Relaxed structures from a DFT study of Sr on Nb's site in LiNbO3 (R3c)

They can include metastable forms and reference structures, such as a clean host or a free molecule. Learned potentials proposed many of the starting structures, and made any amorphous part.

A periodic cell (Li16Nb15O48Sr, charge -3), relaxed in r2SCAN with forces of up to 0.45 eV/Å left:
80
Lattice="-5.1376 -8.8986 0 -10.2753 0 0 -5.1376 -2.9662 -9.2559" pbc="T T T"
Li -5.139 -2.967 -9.133
Nb -17.961 -10.358 -8.557
Nb -12.874 -10.372 -8.555
Nb -15.401 -5.963 -8.553
Nb -10.272 -5.931 -8.534
O -9.364 -10.404 -7.813
O -14.601 -4.491 -7.809
O -6.855 -2.905 -7.814
O -14.548 -10.538 -7.673
O -17.263 -8.829 -7.671
O -12.171 -8.806 -7.686
O -14.432 -7.335 -7.666
O -9.305 -7.318 -7.673
O -11.961 -6.088 -7.676
O -6.84 -6.14 -7.69
O -9.562 -4.398 -7.672
O -11.817 -2.853 -7.685
Li -15.412 -8.905 -6.939
Li -10.318 -8.925 -6.923
Li -7.662 -4.477 -6.928
Li -12.839 -4.404 -6.921
Nb -12.82 -7.389 -6.217
Nb -7.743 -7.404 -6.22
Nb -10.271 -3.002 -6.217
Sr -5.133 -2.967 -6.112
O -8.692 -8.818 -5.369
O -13.568 -5.863 -5.37
O -8.575 -3.116 -5.363
O -16.06 -10.329 -5.333
O -11.18 -9.94 -5.305
O -13.851 -8.743 -5.331
O -16.336 -7.622 -5.324
O -11.182 -7.432 -5.331
O -8.527 -5.964 -5.339
O -6.357 -4.709 -5.309
O -11.121 -4.407 -5.339
O -13.288 -3.145 -5.304
Li -17.927 -10.355 -4.603
Li -12.893 -10.344 -4.6
Li -15.424 -5.989 -4.599
Li -10.274 -5.936 -4.511
Nb -7.623 -4.474 -3.952
Nb -10.34 -8.956 -3.95
Nb -15.412 -8.897 -3.925
Nb -12.859 -4.363 -3.949
O -9.594 -7.348 -3.073
O -11.839 -5.815 -3.072
O -9.39 -4.643 -3.075
O -4.283 -4.596 -3.079
O -6.976 -2.891 -3.069
O -4.156 -1.416 -3.077
O -6.823 -9.09 -3.048
O -14.732 -7.348 -3.046
O -9.276 -1.364 -3.042
O -11.961 -9.022 -2.918
O -6.759 -5.843 -2.918
O -12.104 -2.938 -2.912
Li -12.814 -7.351 -2.281
Li -7.78 -7.42 -2.282
Li -10.23 -3.032 -2.28
Li -5.136 -2.969 -2.27
Nb -10.278 -5.935 -1.71
Nb -5.143 -5.938 -1.599
Nb -7.71 -1.477 -1.597
Nb -2.562 -1.482 -1.596
O -8.444 -8.832 -0.787
O -11.283 -7.285 -0.765
O -13.7 -6.075 -0.789
O -8.604 -6.136 -0.764
O -10.935 -4.388 -0.762
O -8.687 -2.898 -0.791
O -13.551 -8.869 -0.708
O -6.097 -7.302 -0.715
O -5.816 -4.383 -0.718
O -3.574 -2.847 -0.718
O -6.029 -1.669 -0.71
O -11.183 -1.631 -0.707
Li -10.301 -8.858 0.001
Li -7.727 -4.493 -0.005
Li -12.796 -4.448 -0.005

A periodic cell (Li16Nb15O48Sr, charge -1), relaxed in r2SCAN with forces of up to 0.45 eV/Å left:
80
Lattice="-5.1376 -8.8986 0 -10.2753 0 0 -5.1376 -2.9662 -9.2559" pbc="T T T"
Li -12.857 -7.46 -9.236
Li -10.276 -2.947 -9.191
Li -5.233 -3.006 -9.102
Nb -18.053 -10.498 -8.55
Nb -12.877 -10.345 -8.564
Nb -15.359 -5.977 -8.601
Nb -10.295 -5.936 -8.514
O -6.829 -6.203 -7.806
O -14.659 -4.483 -7.792
O -6.841 -2.893 -7.848
O -14.537 -10.568 -7.655
O -9.37 -10.44 -7.671
O -17.197 -8.912 -7.686
O -12.174 -8.803 -7.675
O -14.412 -7.341 -7.687
O -11.978 -6.07 -7.666
O -9.582 -4.386 -7.666
O -9.301 -7.266 -7.584
O -11.838 -2.865 -7.644
Li -7.697 -4.525 -7.275
Li -15.304 -8.945 -6.926
Li -10.35 -8.938 -6.876
Li -12.888 -4.397 -6.894
Nb -7.58 -7.62 -6.423
Nb -12.838 -7.374 -6.213
Nb -10.232 -2.999 -6.189
Sr -5.29 -3.102 -6.017
O -7.993 -5.734 -5.466
O -6.694 -4.985 -5.482
O -16.274 -7.653 -5.368
O -13.614 -5.86 -5.369
O -16.065 -10.346 -5.319
O -11.109 -9.948 -5.298
O -13.841 -8.746 -5.331
O -8.667 -8.682 -5.331
O -11.187 -7.418 -5.334
O -11.129 -4.389 -5.314
O -13.379 -3.155 -5.323
O -8.541 -3.093 -5.297
Li -12.873 -10.277 -4.616
Li -12.823 -1.479 -4.595
Li -15.424 -6.084 -4.534
Li -10.424 -5.933 -4.427
Nb -12.893 -4.341 -3.964
Nb -15.414 -8.915 -3.912
Nb -10.343 -8.918 -3.944
Nb -7.762 -4.366 -3.764
O -6.823 -9.07 -3.052
O -9.59 -7.245 -3.123
O -9.453 -4.562 -3.062
O -4.345 -4.591 -3.12
O -6.908 -2.839 -3.064
O -4.155 -1.362 -3.073
O -14.764 -7.333 -3.043
O -11.867 -5.8 -3.047
O -9.259 -1.364 -3.037
O -11.97 -8.989 -2.914
O -6.793 -5.764 -2.943
O -12.165 -2.92 -2.932
Li -7.781 -7.387 -2.309
Li -12.87 -7.332 -2.341
Li -10.326 -2.969 -2.243
Li -5.088 -2.943 -2.234
Nb -10.348 -6.013 -1.645
Nb -5.132 -5.919 -1.588
Nb -7.693 -1.449 -1.596
Nb -2.584 -1.446 -1.6
O -8.461 -8.805 -0.789
O -8.628 -6.118 -0.762
O -10.933 -4.396 -0.801
O -8.664 -2.89 -0.811
O -13.604 -8.857 -0.681
O -11.298 -7.342 -0.725
O -6.124 -7.269 -0.739
O -13.72 -6.077 -0.739
O -5.809 -4.366 -0.698
O -3.599 -2.814 -0.716
O -11.189 -1.647 -0.741
O -6.049 -1.641 -0.685
Li -12.786 -4.392 -0.166

A periodic cell (Li16Nb15O48Sr, charge +1), relaxed in r2SCAN with forces of up to 0.40 eV/Å left:
80
Lattice="-5.1376 -8.8986 0 -10.2753 0 0 -5.1376 -2.9662 -9.2559" pbc="T T T"
Li -12.844 -7.422 -9.186
Li -5.16 -3.067 -9.109
Nb -18.044 -10.439 -8.612
Nb -12.722 -10.353 -8.561
Nb -15.366 -5.986 -8.628
Nb -10.271 -5.948 -8.509
O -14.633 -4.478 -7.853
O -6.812 -6.188 -7.801
O -11.778 -2.814 -7.784
O -14.506 -10.472 -7.669
O -9.327 -10.469 -7.661
O -17.183 -8.877 -7.719
O -14.377 -7.315 -7.69
O -11.971 -6.103 -7.674
O -6.812 -2.895 -7.727
O -12.146 -8.822 -7.634
O -9.287 -7.275 -7.584
O -9.635 -4.416 -7.557
Li -7.693 -4.529 -7.217
Li -12.808 -4.422 -7.204
Li -10.316 -8.944 -6.857
Li -15.296 -8.831 -6.949
Nb -7.569 -7.618 -6.423
Nb -10.152 -2.76 -6.38
Nb -12.851 -7.336 -6.194
Sr -5.095 -3.16 -5.994
O -7.964 -5.712 -5.48
O -6.681 -4.934 -5.452
O -11.654 -4.031 -5.477
O -12.949 -3.273 -5.476
O -16.077 -10.279 -5.352
O -16.264 -7.636 -5.373
O -11.06 -10.012 -5.316
O -13.824 -8.737 -5.331
O -8.652 -8.692 -5.337
O -11.185 -7.418 -5.327
O -13.646 -5.833 -5.32
O -8.669 -3.13 -5.289
Li -12.839 -10.292 -4.62
Li -5.202 -6.087 -4.551
Li -17.874 -10.307 -4.535
Li -10.347 -6.037 -4.384
Nb -10.336 -8.953 -3.964
Nb -15.39 -8.898 -3.909
Nb -12.917 -4.514 -3.774
Nb -7.786 -4.388 -3.762
O -9.535 -4.615 -3.152
O -6.812 -9.107 -3.053
O -9.58 -7.274 -3.103
O -11.891 -5.881 -3.061
O -4.428 -4.546 -3.131
O -6.941 -2.852 -3.094
O -9.264 -1.364 -3.053
O -4.117 -1.408 -3.118
O -14.772 -7.304 -3.044
O -11.951 -9.033 -2.94
O -6.827 -5.779 -2.917
O -12.209 -3.001 -2.932
Li -7.767 -7.445 -2.375
Li -12.856 -7.427 -2.301
Li -10.338 -2.983 -2.28
Li -5.129 -2.904 -2.214
Nb -10.231 -6.024 -1.604
Nb -5.162 -5.92 -1.584
Nb -7.704 -1.471 -1.61
Nb -2.595 -1.443 -1.593
O -11.278 -7.326 -0.781
O -13.725 -6.047 -0.775
O -10.925 -4.417 -0.82
O -8.669 -2.919 -0.85
O -11.192 -1.67 -0.767
O -13.581 -8.838 -0.726
O -8.443 -8.82 -0.74
O -6.093 -7.321 -0.704
O -8.568 -6.107 -0.727
O -5.819 -4.398 -0.679
O -3.612 -2.813 -0.7
O -6.056 -1.675 -0.695
Li -10.322 -8.887 -0.082
Li -12.768 -4.387 -0.133

A periodic cell (Li16Nb15O48Sr, charge -2, atomic moments summing to 0.9 μB), relaxed in r2SCAN with forces of up to 0.35 eV/Å left:
80
Lattice="-5.1376 -8.8986 0 -10.2753 0 0 -5.1376 -2.9662 -9.2559" pbc="T T T"
Li -12.864 -7.46 -9.253
Li -15.432 -11.845 -9.219
Li -5.19 -2.984 -9.11
Nb -12.881 -10.362 -8.562
Nb -15.386 -5.962 -8.58
Nb -18.013 -10.401 -8.534
Nb -10.285 -5.937 -8.529
O -6.844 -6.155 -7.751
O -14.636 -4.48 -7.802
O -6.863 -2.9 -7.823
O -14.552 -10.544 -7.672
O -9.38 -10.43 -7.736
O -17.269 -8.84 -7.667
O -12.179 -8.802 -7.686
O -14.433 -7.33 -7.674
O -11.974 -6.077 -7.68
O -9.583 -4.385 -7.679
O -11.835 -2.847 -7.664
O -9.316 -7.296 -7.644
Li -7.707 -4.502 -7.019
Li -15.385 -8.92 -6.946
Li -10.337 -8.923 -6.908
Li -12.865 -4.395 -6.918
Nb -7.663 -7.462 -6.286
Nb -12.827 -7.384 -6.22
Nb -10.253 -2.994 -6.211
Sr -5.213 -3.026 -6.064
O -8.676 -8.743 -5.352
O -13.586 -5.859 -5.376
O -8.39 -5.879 -5.365
O -6.476 -4.864 -5.397
O -8.553 -3.104 -5.35
O -16.063 -10.332 -5.329
O -11.146 -9.933 -5.312
O -13.841 -8.742 -5.327
O -16.3 -7.641 -5.347
O -11.179 -7.416 -5.34
O -11.127 -4.39 -5.327
O -13.337 -3.147 -5.315
Li -17.941 -10.359 -4.609
Li -12.882 -10.32 -4.62
Li -15.41 -6.045 -4.582
Li -10.303 -5.922 -4.494
Nb -12.874 -4.353 -3.962
Nb -15.406 -8.918 -3.914
Nb -10.344 -8.931 -3.949
Nb -7.728 -4.442 -3.845
O -6.82 -9.081 -3.054
O -9.596 -7.294 -3.098
O -11.849 -5.807 -3.064
O -9.427 -4.594 -3.071
O -4.32 -4.598 -3.112
O -6.938 -2.885 -3.1
O -4.159 -1.384 -3.08
O -14.753 -7.344 -3.046
O -9.263 -1.375 -3.043
O -11.969 -9.005 -2.922
O -6.79 -5.808 -2.915
O -12.138 -2.929 -2.925
Li -7.79 -7.41 -2.292
Li -12.85 -7.337 -2.311
Li -10.286 -3.003 -2.254
Li -5.117 -2.958 -2.257
Nb -10.329 -5.984 -1.67
Nb -5.143 -5.93 -1.596
Nb -7.704 -1.455 -1.595
Nb -2.578 -1.468 -1.6
O -8.452 -8.814 -0.796
O -13.714 -6.085 -0.768
O -8.624 -6.123 -0.768
O -10.941 -4.392 -0.782
O -8.68 -2.889 -0.804
O -13.565 -8.863 -0.687
O -11.293 -7.313 -0.736
O -6.109 -7.286 -0.72
O -5.816 -4.377 -0.716
O -3.589 -2.834 -0.724
O -6.038 -1.659 -0.715
O -11.187 -1.635 -0.73
Li -12.795 -4.425 -0.056

A periodic cell (Li16Nb15O48Sr, atomic moments summing to 0.9 μB), relaxed in r2SCAN with forces of up to 0.39 eV/Å left:
80
Lattice="-5.1376 -8.8986 0 -10.2753 0 0 -5.1376 -2.9662 -9.2559" pbc="T T T"
Li -12.847 -7.432 -9.214
Li -10.29 -2.96 -9.223
Li -5.213 -3.028 -9.103
Nb -18.058 -10.473 -8.576
Nb -15.363 -5.98 -8.611
Nb -12.834 -10.36 -8.532
Nb -10.286 -5.937 -8.512
O -6.822 -6.195 -7.804
O -14.642 -4.485 -7.813
O -6.826 -2.9 -7.782
O -9.356 -10.443 -7.663
O -17.193 -8.9 -7.697
O -14.403 -7.334 -7.687
O -11.979 -6.092 -7.673
O -11.833 -2.852 -7.695
O -14.538 -10.56 -7.641
O -12.171 -8.819 -7.646
O -9.296 -7.267 -7.585
O -9.609 -4.395 -7.636
Li -7.709 -4.526 -7.242
Li -12.852 -4.439 -6.975
Li -15.305 -8.908 -6.933
Li -10.338 -8.931 -6.872
Nb -7.576 -7.615 -6.427
Nb -12.85 -7.358 -6.205
Nb -10.245 -2.914 -6.237
Sr -5.213 -3.123 -6.016
O -7.975 -5.715 -5.478
O -6.685 -4.954 -5.463
O -16.275 -7.638 -5.365
O -13.631 -5.837 -5.358
O -13.208 -3.15 -5.392
O -16.076 -10.303 -5.331
O -11.098 -9.98 -5.299
O -13.84 -8.739 -5.325
O -8.669 -8.675 -5.336
O -11.192 -7.418 -5.327
O -11.296 -4.305 -5.337
O -8.622 -3.118 -5.29
Li -12.874 -10.293 -4.612
Li -7.653 -10.318 -4.562
Li -15.449 -6.071 -4.552
Li -10.439 -5.921 -4.433
Nb -10.348 -8.925 -3.958
Nb -15.402 -8.892 -3.904
Nb -12.871 -4.446 -3.847
Nb -7.781 -4.381 -3.761
O -4.377 -4.547 -3.16
O -9.597 -7.249 -3.11
O -9.497 -4.591 -3.099
O -6.935 -2.844 -3.081
O -4.133 -1.377 -3.105
O -6.816 -9.084 -3.047
O -14.768 -7.305 -3.04
O -11.892 -5.845 -3.041
O -9.265 -1.356 -3.046
O -11.962 -9.006 -2.919
O -6.814 -5.773 -2.926
O -12.183 -2.965 -2.914
Li -12.875 -7.378 -2.299
Li -7.78 -7.421 -2.332
Li -10.325 -2.975 -2.257
Li -5.115 -2.922 -2.227
Nb -10.276 -6.025 -1.611
Nb -5.16 -5.926 -1.577
Nb -7.699 -1.456 -1.6
Nb -2.594 -1.443 -1.593
O -8.45 -8.805 -0.764
O -13.729 -6.062 -0.757
O -10.929 -4.411 -0.81
O -8.674 -2.901 -0.831
O -13.602 -8.842 -0.703
O -11.289 -7.335 -0.74
O -6.114 -7.283 -0.701
O -8.598 -6.113 -0.73
O -5.817 -4.373 -0.701
O -3.609 -2.814 -0.713
O -11.196 -1.652 -0.745
O -6.054 -1.655 -0.695
Li -12.778 -4.391 -0.152

A periodic cell (Li16Nb15O48Sr, charge +2, atomic moments summing to 0.8 μB), relaxed in r2SCAN with forces of up to 0.40 eV/Å left:
80
Lattice="-5.1376 -8.8986 0 -10.2753 0 0 -5.1376 -2.9662 -9.2559" pbc="T T T"
Li -12.83 -7.431 -9.22
Li -5.153 -3.032 -9.112
Nb -18.036 -10.429 -8.617
Nb -12.745 -10.368 -8.583
Nb -15.378 -5.952 -8.605
Nb -10.273 -5.941 -8.502
O -6.805 -6.179 -7.789
O -14.642 -4.468 -7.799
O -11.786 -2.808 -7.781
O -14.518 -10.478 -7.681
O -9.329 -10.446 -7.675
O -17.19 -8.862 -7.719
O -12.16 -8.826 -7.68
O -14.391 -7.324 -7.678
O -6.813 -2.884 -7.723
O -9.276 -7.264 -7.574
O -11.952 -6.119 -7.639
O -9.636 -4.413 -7.553
Li -7.694 -4.517 -7.198
Li -12.793 -4.424 -7.227
Li -15.343 -8.854 -6.956
Li -10.291 -8.895 -6.932
Nb -7.576 -7.621 -6.407
Nb -10.155 -2.761 -6.377
Nb -12.922 -7.386 -6.238
Sr -5.098 -3.086 -6.001
O -7.938 -5.696 -5.484
O -11.651 -4.041 -5.477
O -12.958 -3.302 -5.463
O -16.09 -10.284 -5.353
O -11.145 -9.869 -5.377
O -16.265 -7.637 -5.365
O -6.651 -4.92 -5.447
O -13.852 -8.772 -5.338
O -8.649 -8.716 -5.327
O -11.185 -7.606 -5.338
O -13.593 -5.895 -5.299
O -8.665 -3.127 -5.292
Li -17.874 -10.32 -4.551
Li -12.896 -10.303 -4.582
Li -5.198 -6.079 -4.546
Li -10.364 -6.045 -4.417
Nb -15.411 -8.9 -3.901
Nb -10.263 -8.873 -3.845
Nb -12.903 -4.521 -3.769
Nb -7.778 -4.388 -3.766
O -9.53 -4.625 -3.155
O -4.146 -1.464 -3.181
O -6.835 -9.126 -3.056
O -9.534 -7.27 -3.107
O -11.85 -5.904 -3.094
O -4.416 -4.566 -3.142
O -6.933 -2.828 -3.125
O -14.778 -7.319 -3.042
O -9.255 -1.356 -3.047
O -11.9 -9.025 -2.911
O -6.821 -5.766 -2.913
O -12.194 -3.015 -2.915
Li -12.858 -7.422 -2.302
Li -7.719 -7.434 -2.338
Li -10.312 -2.973 -2.302
Li -5.14 -2.937 -2.207
Nb -10.252 -5.963 -1.582
Nb -5.156 -5.923 -1.582
Nb -7.708 -1.478 -1.599
Nb -2.577 -1.466 -1.588
O -8.455 -8.833 -0.769
O -11.269 -7.309 -0.787
O -13.711 -6.049 -0.792
O -10.946 -4.396 -0.799
O -8.676 -2.916 -0.829
O -13.572 -8.842 -0.723
O -6.103 -7.327 -0.721
O -8.58 -6.098 -0.746
O -5.808 -4.397 -0.68
O -3.61 -2.814 -0.702
O -11.187 -1.654 -0.74
O -6.061 -1.683 -0.683
Li -10.331 -8.883 -0.076
Li -12.792 -4.389 -0.099

A periodic cell (Li16Nb15O48Sr, charge +3), relaxed in r2SCAN with forces of up to 0.24 eV/Å left:
80
Lattice="-5.1376 -8.8986 0 -10.2753 0 0 -5.1376 -2.9662 -9.2559" pbc="T T T"
Li -10.324 -11.813 -9.24
Nb -18.043 -10.501 -8.614
Nb -12.901 -10.376 -8.573
Nb -15.322 -5.902 -8.583
Nb -10.298 -5.903 -8.571
O -6.964 -3.008 -7.939
O -9.41 -10.483 -7.788
O -6.779 -6.204 -7.768
O -14.597 -10.593 -7.693
O -17.219 -8.923 -7.685
O -14.4 -7.361 -7.682
O -9.246 -7.217 -7.656
O -11.974 -6.182 -7.709
O -14.622 -4.482 -7.677
O -9.673 -4.391 -7.63
O -11.92 -2.87 -7.642
O -12.13 -9 -7.488
Li -10.229 -8.812 -7.351
Li -7.803 -4.579 -7.236
Li -12.782 -4.514 -6.991
Li -15.352 -8.978 -6.947
Nb -7.567 -7.584 -6.492
Nb -12.968 -7.367 -6.284
Sr -5.466 -2.965 -6.209
Nb -10.268 -2.927 -6.234
O -8.003 -5.704 -5.497
O -6.718 -4.951 -5.467
O -16.065 -10.28 -5.365
O -8.809 -8.734 -5.446
O -11.176 -7.442 -5.365
O -13.579 -5.817 -5.389
O -13.828 -8.749 -5.313
O -16.339 -7.657 -5.345
O -11.44 -4.217 -5.343
O -8.629 -3.114 -5.302
O -3.451 -2.732 -4.919
Li -7.555 -10.066 -4.708
Li -10.464 -5.705 -4.577
Li -5.188 -6.034 -4.546
Li -7.951 -1.456 -4.485
Nb -10.27 -8.504 -4.055
O -4.542 -2.238 -4.054
Nb -15.406 -8.886 -3.902
Nb -12.832 -4.46 -3.829
Nb -7.79 -4.436 -3.751
O -11.852 -9.151 -3.21
O -6.815 -9.128 -3.054
O -9.48 -7.207 -3.075
O -4.321 -4.68 -3.114
O -9.526 -4.621 -3.087
O -6.96 -2.876 -3.11
O -4.097 -1.235 -3.124
O -14.754 -7.34 -3.037
O -11.858 -5.872 -3.05
O -9.261 -1.364 -3.049
O -6.805 -5.794 -2.932
O -12.174 -2.999 -2.836
Li -12.853 -7.429 -2.333
Li -10.276 -2.955 -2.302
Li -7.657 -7.436 -2.246
Li -5.157 -3.094 -2.22
Nb -7.671 -1.484 -1.656
Nb -5.12 -5.944 -1.588
Nb -10.31 -5.915 -1.534
Nb -2.479 -1.461 -1.54
O -8.479 -8.804 -0.899
O -13.527 -8.827 -0.818
O -11.276 -7.336 -0.777
O -8.652 -2.872 -0.796
O -6.155 -7.279 -0.727
O -13.713 -6.067 -0.744
O -8.616 -6.066 -0.702
O -10.967 -4.374 -0.743
O -5.798 -4.379 -0.726
O -3.586 -2.784 -0.724
O -11.091 -1.625 -0.693
O -6.029 -1.648 -0.743
Li -12.841 -4.381 -0.166
Li -10.276 -8.885 -0.029
Li -7.659 -4.443 -0.039

A periodic cell (Li38Nb37O114Sr, charge -3), relaxed in r2SCAN with forces of up to 0.11 eV/Å left:
190
Lattice="7.7065 10.3818 4.6279 12.8441 -1.4831 -4.6279 -5.1376 11.8649 -4.6279" pbc="T T T"
Li 7.707 10.383 -9.143
O 8.5 8.871 -7.778
O 6.005 10.452 -7.779
O 8.62 11.822 -7.778
Li 5.159 8.876 -6.921
Li 10.287 8.925 -6.919
Li 7.681 13.343 -6.92
Nb 10.266 5.941 -6.226
Nb 2.584 10.387 -6.226
Nb 10.276 14.818 -6.226
Sr 7.708 10.382 -6.054
O 12.167 3.013 -5.356
O 9.27 4.57 -5.35
O 11.944 5.738 -5.357
O 1.567 9.037 -5.357
O -0.904 10.207 -5.356
O 1.894 11.937 -5.351
O 11.962 14.642 -5.351
O 9.613 16.374 -5.357
O 11.861 17.929 -5.356
O 6.772 5.728 -5.348
O 4.269 7.379 -5.305
O 9.595 7.456 -5.328
O 6.462 8.629 -5.291
O 12.028 8.906 -5.306
O 4.229 10.214 -5.327
O 9.848 10.182 -5.289
O 12.208 11.899 -5.348
O 6.813 12.337 -5.29
O 4.146 13.521 -5.348
O 9.3 13.48 -5.328
O 6.827 14.863 -5.306
Li 10.283 2.976 -4.594
Li 7.7 7.345 -4.599
Li 2.505 7.427 -4.564
Li 12.87 7.355 -4.564
Li 0.006 11.857 -4.594
Li 5.081 11.908 -4.601
Li 10.342 11.898 -4.603
Li 12.836 16.316 -4.594
Li 7.75 16.367 -4.564
Nb 10.266 0.002 -3.907
Nb 7.701 4.446 -3.914
Nb 12.878 4.453 -3.93
Nb -0.012 8.868 -3.931
Nb 5.203 8.855 -3.93
Nb 10.283 8.977 -3.93
Nb 7.638 13.315 -3.93
Nb 12.852 13.344 -3.915
Nb -2.561 13.356 -3.907
Nb 2.571 13.355 -3.915
Nb 10.256 17.825 -3.93
Nb 15.418 17.787 -3.907
O 11.178 4.287 -3.065
O 8.581 8.739 -3.063
O 0.694 10.425 -3.065
O 5.849 10.446 -3.063
O 8.694 11.961 -3.063
O 11.161 13.149 -3.05
O 11.252 16.436 -3.066
O 8.566 -0.153 -3.041
O 5.848 1.548 -3.033
O 10.947 1.58 -3.039
O 3.57 3.072 -3.047
O 8.688 3.107 -3.037
O 13.852 3.079 -3.04
O 6.02 4.278 -3.038
O 3.246 5.936 -2.999
O 8.378 6.008 -3.049
O 13.568 5.976 -3.041
O 0.962 7.512 -3.041
O 11.357 7.513 -3.042
O -1.689 8.714 -3.041
O 3.398 8.658 -3.042
O 13.789 8.742 -2.999
O 16.109 10.453 -3.047
O -1.534 11.978 -3.039
O 3.586 11.989 -3.05
O 13.839 11.973 -3.038
O 0.918 13.171 -3.037
O 16.288 13.189 -3.034
O -1.845 14.907 -3.04
O 3.266 14.896 -3.038
O 13.518 14.868 -3.036
O 8.369 14.977 -3.042
O 0.987 16.41 -3.034
O 16.403 16.393 -3.041
O 6.089 16.47 -2.999
O 3.446 17.621 -3.047
O 13.711 17.588 -3.039
O 8.594 17.66 -3.041
O 10.961 19.354 -3.039
O 6.063 7.497 -2.891
O 11.03 10.399 -2.889
O 6.032 13.25 -2.891
Li 7.729 1.503 -2.284
Li 0.007 5.92 -2.29
Li 5.123 5.905 -2.251
Li 15.423 5.944 -2.29
Li 10.289 5.958 -2.328
Li 2.586 10.36 -2.328
Li 7.709 10.382 -2.273
Li 12.879 10.383 -2.25
Li 0.009 14.804 -2.285
Li 10.25 14.829 -2.329
Li 15.387 14.839 -2.284
Li 5.123 14.86 -2.25
Li 7.695 19.283 -2.29
Nb 0.027 2.963 -1.594
Nb 5.145 2.965 -1.603
Nb 10.331 2.995 -1.587
Nb 7.699 7.415 -1.598
Nb 12.799 7.421 -1.624
Nb 17.974 7.439 -1.594
Nb 2.598 7.454 -1.624
Nb 0 11.804 -1.587
Nb 5.144 11.873 -1.598
Nb 10.282 11.858 -1.599
Nb 15.414 11.87 -1.603
Nb 2.567 16.31 -1.604
Nb 7.727 16.271 -1.624
Nb 12.794 16.347 -1.587
Nb 5.124 20.744 -1.594
O 4.174 1.592 -0.75
O 1.727 2.81 -0.773
O 9.572 4.547 -0.75
O 17.257 8.988 -0.773
O 1.723 11.686 -0.751
O 17.088 11.718 -0.751
O 11.829 14.914 -0.75
O 1.862 17.837 -0.751
O 4.141 19.348 -0.773
O 1.897 0.053 -0.732
O 6.82 2.803 -0.718
O 4.469 4.513 -0.724
O 6.75 6.047 -0.68
O 1.563 6.059 -0.741
O 11.859 6.055 -0.702
O 4.244 7.222 -0.699
O 14.525 7.223 -0.741
O 9.395 7.266 -0.74
O 1.886 8.952 -0.702
O 7.031 8.962 -0.711
O 12.178 8.963 -0.698
O 4.166 10.48 -0.739
O 9.277 10.505 -0.711
O 14.411 10.512 -0.725
O 19.559 10.514 -0.732
O 6.818 11.68 -0.711
O 11.941 11.721 -0.68
O 4.434 13.38 -0.68
O 9.564 13.402 -0.74
O 14.717 13.403 -0.718
O 1.588 14.942 -0.719
O 6.703 14.963 -0.699
O 4.245 16.123 -0.725
O 9.38 16.141 -0.702
O 7.037 17.866 -0.741
O 1.669 20.58 -0.732
Li 7.722 4.447 0.02
Li 2.582 4.47 0.005
Li 5.142 8.89 0.022
Li 10.284 8.907 0.022
Li 15.392 8.9 0.005
Li 2.562 13.338 0.02
Li 7.699 13.351 0.022
Li 12.841 13.362 0.02
Li 5.151 17.778 0.005
Nb 5.147 5.931 0.73
Nb 10.262 5.936 0.7
Nb 2.58 10.393 0.701
Nb 7.708 10.382 0.724
Nb 12.842 10.39 0.731
Nb 5.134 14.825 0.731
Nb 10.281 14.817 0.7
O 3.473 5.766 1.596
O 5.831 7.476 1.592
O 10.953 7.489 1.569
O 3.58 9.018 1.569
O 8.69 9.011 1.592
O 13.824 9.023 1.595
O 6.03 10.218 1.592
O 11.163 10.21 1.592
O 8.405 11.917 1.592
O 6.13 13.462 1.592
O 8.591 14.639 1.569
O 5.828 16.358 1.595
Li 7.701 7.408 2.341
Li 5.137 11.876 2.341
Li 10.288 11.864 2.342
